DFT results

| Formula | expt. | Theory | Average volume per atom [Å^3/atom] |
|---|---|---|---|
| wurtzite boron nitride | BN (F-43m): volume 5.91 Å³/atom (diffraction) | rev-vdW-DF2 | 5.9 |